Simulation summary

compound & symmetry & expt. & functional & result \\
\hline
trigonal ZnAl2P2S & P3m1 & - & HSE06 & hole density-of-states effective mass (HSE06) 1.35 m0; hole Fermi surface complexity factor (HSE06) 1.4; hole mass m_h along the lowest-mass direction with the HSE06 hybrid functional 0.74 m0; minimum vertical separation between the two highest valence bands near the VBM (HSE06) 0.04 eV; assured HSE06 complexity factor for holes 1.4; assured HSE06 hole DOS effective mass 1.35 m0 \\
rhombohedral PbGeO3 & R-3 & PbGeO3 (P2/c): volume = 15.95 Å³/atom (diffraction) & r²SCAN & volume per atom 16.1 Å3/atom \\
BeGe20Si10N40 & Pm & - & r²SCAN & formation energy from the elements -0.52 eV per atom \\
tetragonal Sc3Sb2 & P4/nmm & - & r²SCAN & volume per atom 24.2 Å3/atom \\